Simulation summary

## CSn3 (P3m1)
HSE06 results
calculated band gap Eg: 0.00 eV

## W4Nb2C3Si3 (P3m1)
r²SCAN results
calculated band gap Eg: 0.00 eV

## CeCuSeTe (R-3m)
PBEsol results
calculated band gap Eg: 0.00 eV

## ZrTi2AlB (P4/mmm)
HSEsol results
calculated band gap Eg: 0.00 eV

## NaLa2TaS5O (P1)
HSE06 results
calculated band gap Eg: 1.77 eV

## hcp MoH
LDA results
calculated band gap Eg: 0.00 eV

## ordered Na0.75Li0.25Cl (Imm2)
HSE06 results
calculated band gap Eg: 6.18 eV

## InCu (P6_3/mmc), under 5 GPa
SOGGA results
calculated band gap Eg: 0.00 eV

## Ba2Ag2SnAs (P-6m2)
LDA results
calculated band gap Eg: 0.00 eV

## YTiPt4Al2 (P-6m2)
HSE06 results
calculated band gap Eg: 0.00 eV

## γ-Sr2GeSe4
optB88-vdW results
calculated band gap Eg: 1.82 eV
experimental value: band gap = 2.0 eV (optical)

## fergusonite LaNbO4 (C2/c), -2% biaxial strain in the (010) plane
HSE06 results
calculated band gap Eg: 5.31 eV
experimental value: LaNbO4 (C2/c): optical gap = 4.35 eV (from a fit that allows for excitons, at an unstated temperature, by diffuse reflectance, on a powder)

## SnCl3 (R-3)
r2SCAN+rVV10 results
calculated band gap Eg: 3.27 eV

## Ca2Zn3Se4Te (Imm2)
r2SCAN+D4+SOC results
calculated band gap Eg: 1.46 eV

## LaAgSeTe (R-3m)
r2SCAN+SOC results
calculated band gap Eg: 1.65 eV

## Ir2CoNiGe8 (I4/mmm)
HSE12s results
calculated band gap Eg: 0.00 eV